First-principles data

At the MACE-MPA-0 (machine-learned potential) level, Mg4SnO5 (I4) shows a Voigt–Reuss–Hill shear modulus of 51.79 GPa, a Hill Young's modulus EH of 131.6 GPa, an elastic stiffness constant C11 of 176.3 GPa, an elastic stiffness constant C12 of 102.0 GPa, an elastic stiffness constant C13 of 57.07 GPa and an elastic stiffness constant C33 of 116.0 GPa. At the PET-OMat-S (machine-learned potential) level, Au2AgSb (P4/mmm) (on the lattice of Pd2AgSb) (remark: doubtful: it relaxed to a cell whose proportions differ from the given one's by over 8%) shows an elastic stiffness constant C11 of 212.5 GPa, an elastic stiffness constant C12 of 123.3 GPa, an elastic stiffness constant C13 of 182.9 GPa, an elastic stiffness constant C33 of 170.3 GPa and an elastic stiffness constant C44 of 54.58 GPa. At the HISS level, YSc2ZnN (P4/mmm, tetragonal) shows a softest optical mode frequency at q = 0 (negative if unstable) of 104.0 cm⁻¹. At the HSE06+BSE level, MnRe2O8 (P-3m1, trigonal) (+1.5% biaxial (0001) strain at constant perpendicular cell length) (remark: not the ground state) shows an EB of the lowest-lying direct exciton of 1.353 eV, an EX (lowest bright state) of 2.895 eV and a refractive index at 589 nm including excitonic effects of 2.009. At the DFT (r2SCAN) level, ZrScTi2Ni8Al4 (I4/mmm) shows a cell parameter a of 5.925 Å, a lattice parameter c of 12.01 Å, a D_calc of 6.376 g/cm³ and a mean NN distance of 2.546 Å. At the DFT (r2SCAN) level, SrNiSeO6 (P312) shows a hole effective mass mh* harmonically averaged over directions of 2.823 m0, a Voigt–Reuss–Hill shear modulus of 60.36 GPa, a Hill Young's modulus EH of 155.3 GPa, an elastic stiffness constant C11 of 260.1 GPa and an elastic stiffness constant C12 of 100.8 GPa. According to DFT (LDA), AuS2Cl (C2221, orthorhombic) (uniaxial strain ∥ [100]: +1%) has a photon energy at which the absorption coefficient reaches 10 μm⁻¹ of 1.278 eV, a reflectivity at 589 nm of 46.22 %, a refractive index at a wavelength of 589 nm of 2.805, a 589 nm extinction coefficient of 2.527, a refractive index at a wavelength of 193 nm of 1.958 and a 193 nm extinction coefficient of 1.451. According to DFT-PBEsol, KRhF6 (R-3, rhombohedral) ((10-10) plane strained biaxially by +1%) has a magnetic moment per atom of 0.2 μ_B/atom. At the DFT-PBEsol level, SnGe4Se5 (C2/m, monoclinic) (uniaxial strain ∥ [100]: +0.5%) shows a V/N of 22 Å³ per atom. At the r²SCAN+rVV10 level, SnZnSSe (P3m1) (+3% biaxial strain in the (0001) plane) (remark: doubtful: two programs disagree under rev-vdW-DF2) shows an E(ε) − E(0) of 15.28 meV per atom. At the hybrid DFT (HSE06) level, Sc6SnGeTe4 (C2/m) shows a computed VBM–CBM gap of 0.0 eV. At the hybrid DFT (HSE06) level, Sr2Pt3Ag4 (Fmmm, orthorhombic) shows a computed VBM–CBM gap of 0.0 eV. At the r²SCAN+D3(BJ) level, LaOBr (P4/nmm, tetragonal) shows an average electron effective mass of 0.73 m0. At the DFT-PBEsol level, MgZnIn (C2/m) shows a D_calc of 5.555 g/cm³, a mean NN distance of 2.666 Å, a cell parameter a of 9.771 Å, a unit cell dimension b of 4.235 Å, a lattice parameter c of 6.945 Å and a conventional unit cell angle β of 121.7 deg. At the DFT (r2SCAN) level, PdAgZnAl (P-43m, cubic) shows a near-Fermi-level density of states (DOS, window half-width ≈ 0.4 eV) of 0.270 states/eV per atom and an energy relative to the F-43m ordering of -9.077 meV per atom. At the TASK level, Pb3CdSe4 (Amm2, orthorhombic) (remark: doubtful) shows a 589 nm extinction coefficient of 0.086. At the MS0 level, Sr4TeSe3 (I4/mmm, tetragonal) (remark: doubtful: it includes the strain energy of another functional's geometry) shows a formation energy from the elements of -2.1 eV atom⁻¹. At the SevenNet-0 (machine-learned potential) level, TiIr (P4/mmm) (+1.6% uniaxial strain along [110]) shows a V/N of 15 Å³ per atom. In the lab, unstrained TiIr (P4/mmm) shows a volume of 15.21 Å³/atom (diffraction). According to r²SCAN+rVV10, WAs2 (C2/m) has a formation energy from the elements of 0.5 eV atom⁻¹. According to DFT-PBEsol, ScGa2AlN4 (I-4) has an elastic stiffness constant C13 of 150.3 GPa, an elastic stiffness constant C33 of 232.6 GPa, an elastic stiffness constant C44 of 108.3 GPa, a νH of 0.316, a longitudinal sound speed in the polycrystalline material of 7.676 km/s and a polycrystalline shear wave velocity of 3.979 km/s. According to DFT (r2SCAN), MnIn2 (P4/mmm, tetragonal) has a formation energy from the elements of 0.0 eV atom⁻¹. According to DFT (r2SCAN), Cu4CdSnS6 (P2/m) has a computed VBM–CBM gap of 0.0 eV. According to rev-vdW-DF2, rock-salt InN (Fm-3m) (on the lattice of HfN) has a computed VBM–CBM gap of 0.7 eV. Measurements on unstrained InN (wurtzite, P63mc) find a band gap of 0.7 eV (298 K, approximate). At the DFT (r2SCAN) level, TiSi2O6 (C2) (+5.4% shear strain between [001] and [010]) (remark: doubtful) shows a hole effective mass mh* harmonically averaged over directions of 2.286 m0. At the MACE-MPA-0 (machine-learned potential) level, tetragonal CaTiO3 (I4/mcm, tetragonal) (uniaxial strain ∥ [110]: +1.5%) shows a V/N of 12 Å³ per atom. In the lab, unstrained CaTiO3 (I4/mcm) shows a volume of 11.76 Å³/atom (298 K, diffraction). According to revTPSS, In6Ga2N (Fm-3m, cubic) (constrained to the Sc6Ga2N lattice) (remark: doubtful) has a near-Fermi-level density of states (DOS, window half-width ≈ 0.2 eV) of 0.299 states/eV per atom. At the DFT (r2SCAN) level, Cr2PdCu (P4/mmm, tetragonal) shows a near-Fermi-level density of states (DOS, window half-width ≈ 0.4 eV) of 0.850 states/eV per atom and a max. atomic spin moment ms of 3.426 Bohr magnetons. At the PET-OMAD-S (machine-learned potential) level, Al6N3PAs2 (P3m1) shows an incompressibility of 104 GPa. According to hybrid DFT (HSE06), LaCoSn6 (P4/mmm) (at 1.5 GPa) has a V/N of 26 Å³ per atom. At the r²SCAN+rVV10 level, V3S2Te4 (P3m1, trigonal) (constrained to the Nb3S2Te4 lattice) shows a near-Fermi-level density of states (DOS, window half-width ≈ 0.2 eV) of 0.295 states/eV per atom, a spin polarization ratio near the Fermi energy of 35.94 % and a max. atomic spin moment ms of 1.451 Bohr magnetons. According to GW (G0W0 from r²SCAN), Ba3ZrTi2O9 (Amm2, orthorhombic) (+1% biaxial (001) strain at constant perpendicular cell length) has a computed minimum direct energy gap of 3.775 eV. At the DFT-PBEsol level, Mn2Ni3Au3 (Pmmm, orthorhombic) shows a D_calc of 13.44 g/cm³, a mean NN distance of 2.604 Å, a cell parameter a of 3.787 Å, a unit cell dimension b of 3.837 Å, a lattice parameter c of 7.454 Å and an average nearest-neighbor distance at the 12-coordinate Ni site of 2.658 Å.